First-principles data

Task: estimate the PBEsol+D3 result for Li$_{3}$LuBr$_{6}$ [R3].
Answer: enthalpy of formation -1.96 eV atom⁻¹

Q: What does LDA give for YRuGa [P$\bar{6}$m2]?
A: The density of states within about 0.2 eV of the Fermi energy is 0.677 states/eV per atom and the average v$_{F}$ is 4.741 10⁵ m/s.

Q: What does r2SCAN give for Ba2BiTaO6 [R-3] (-1% biaxial strain in the (10-10) plane) (remark: doubtful: the cells may differ in a second way, such as a distortion that only some of them made, so their differences needn't come from the stated change)?
A: The theoretical band-gap energy is 2.75 eV.
As measured, Ba2BiTaO6 (R-3) has a band gap of 3.2 eV (film, 40 nm, optical absorption).

Task: estimate the r2SCAN result for Mg$_{3}$ZnSTe$_{3}$ [R3m].
Answer: calculated density 3.892 g cm⁻³, average nearest-neighbor distance 2.615 angstrom, cell parameter a 4.360 angstrom, unit cell dimension c 43.01 angstrom and Mg-site bond length averaged over the 4 nearest neighbours 2.687 angstrom

Q: What does PET-OMAD-S (machine-learned potential) give for HfZrCB [P4/mmm]?
A: The K$_{0}$ is 187 GPa.

Q: What does optB88-vdW give for SrSi (strontium monosilicide) [R$\bar{3}$m]?
A: The volume per atom is 30.1 Å³/atom.
As measured, SrSi (Cmcm) has a volume of 27.64 Å³/atom (diffraction).

Task: estimate the mBEEF result for A15 Ti$_{3}$Pt (at 4.5 GPa).
Answer: volume per atom 15.2 Å³/atom
Experiment gives Ti3Pt (Pm-3n) at ambient pressure a volume of 15.91 Å³/atom (diffraction).

Q: What does PBEsol give for HgBr3 [C2] (remark: doubtful)?
A: The unit cell dimension c is 8.971 angstrom.